Calculations on pyrochlore cadmium pyrotantalate with r2SCAN with the gap of HSE06, with independent particles yield an Im(ñ) of the film at 365 nm of 0.00 and a n_film(365 nm) of 2.37.
With r2SCAN+rVV10, we obtain for ZnAg2SiS4 (I-4, tetragonal) a shear modulus of 17 GPa and a modulus of elasticity in tension of 46 GPa.
With r²SCAN, we obtain for SnMo3Nb3Si (R3, rhombohedral) a ΔH_f of -0.27 eV/atom.
Calculations on Hf4AlN3 (P63/mmc, hexagonal) (wavelength: 555, thickness: 200) with PBEsol, from the optical spectrum yield a plasma frequency of the conduction electrons of 2.88 eV.
Calculations on Sn4Se3S (Pm, monoclinic) with BSE on r2SCAN yield a linear dichroism at the S 1s absorption edge of 0.16 Mb and an E_CBM − E_peak for the first S K-edge XANES peak (BSE) of -1.1 eV.
With r²SCAN, we obtain for Pd6Ca2P3 (P-62m, hexagonal) a magnetic moment per atom of 0.00 μB per atom.
Calculations on Sc7Au2Te2 (Imm2) with Boltzmann equation in the hybrid HSE06 yield a ratio of coherences' conductivity κ_C to total lattice thermal conductivity at 300 K (Boltzmann equation, HSE06) of 5.69 % and a mean fractional phonon linewidth ⟨Γ/ω⟩ at T = 300 K from HSE06 of 2.2 %.
Calculations on FeCuLuBaO5 (P4mm, tetragonal) with r²SCAN yield a mean atomic volume of 12.6 Å^3/atom. Experimentally, it has a volume of 12.58 Å³/atom (diffraction).
Calculations on Mo2Y5O12 (C2, monoclinic) with r2SCAN+U yield a theoretical density of 5.48 g/cc and an energy relative to the most stable decomposition products of -6 meV/atom.
Calculations on yttrium orthoscandate (P63cm, hexagonal) with r²SCAN yield a theoretical density of 4.52 g/cc, an energy relative to the most stable decomposition products of 24 meV/atom and a cohesive energy (E_coh) of 7.18 eV/atom. In experiments on YScO3 (perovskite, Pnma), the density is 4.931 g/cm³ (from unit-cell volume).
With r²SCAN, we obtain for Ca2V2O7 (P-1) a mean atomic volume of 13.1 Å^3/atom.
With r²SCAN, we obtain for BiSrLi(210) surface (Pnma, orthorhombic) a VBM depth below vacuum of 3.93 eV.
With r²SCAN, we obtain for lithium metaaluminate (P41212, tetragonal) a lattice thermal conductivity along the most conductive direction at 300 K (BTE, r2SCAN) of 21.61 W m-1 K-1.
With HSE, we obtain for W2La2O9 (P-1, triclinic) a mean atomic volume of 13.6 Å^3/atom. Experimentally, it has a volume of 13.37 Å³/atom (293 K, diffraction).
Calculations on In2SrP2 (P63/mmc, hexagonal) with r2SCAN+rVV10 yield a ΔH_f of -0.78 eV/atom.
Calculations on Sr2AgTaO6 (P21/m) with G0W0 with the Wannier-Mott model (from r2SCAN) (remark: with the binding by the Wannier-Mott model) yield an energy of the lowest-lying direct excitonic state at the G₀W₀+BSE level of 1.31 eV.
With G0W0 with the Wannier-Mott model (from r2SCAN), we obtain for InScTe3 (Cmc21, orthorhombic) (remark: with the binding by the Wannier-Mott model) an energy of the lowest-lying direct excitonic state at the G₀W₀+BSE level of 1.54 eV.
Calculations on the (110) surface of Tl2MnSnTe4 (I-42m) with r²SCAN (remark: may be polar) yield a surface energy of 0.36 J m-2.
With Boltzmann equation in r2SCAN+U, we obtain for CrLaTeO6 (P-31c, trigonal) a wave-like tunneling fraction of the lattice thermal conductivity at 300 K from the Boltzmann transport equation with r2SCAN+U of 3.74 % and an average frequency-normalised phonon broadening at 300 K from r2SCAN+U Boltzmann transport calculations of 0.94 %.
Calculations on cubic BaZrO3 (Pm-3m) with HSE yield a theoretical bandgap energy of 4.69 eV. In the lab, it shows a band gap of 4.8 eV (cubic perovskite, powder, UV-visible spectroscopy).
With strained cells' levels (r2SCAN, without spin-orbit coupling), we obtain for Mg2Ga2Te2S3 (P-3m1) (temperature: 600, bands: hse06, carriers: holes, doping: 19) a DP constant for holes of 2.7 eV.
Calculations on Fe7Al3 (C2/m) with r2SCAN, with independent particles yield an Im(ñ) of the film at 365 nm of 2.51 and a n_film(365 nm) of 2.08.
With r²SCAN, we obtain for Ag2SrSiS4 (I222, orthorhombic) a ΔH_f of -1.02 eV/atom.
Calculations on Hf3MgN4 (I4/mmm, tetragonal) with r²SCAN yield a ΔH_f of -1.81 eV/atom.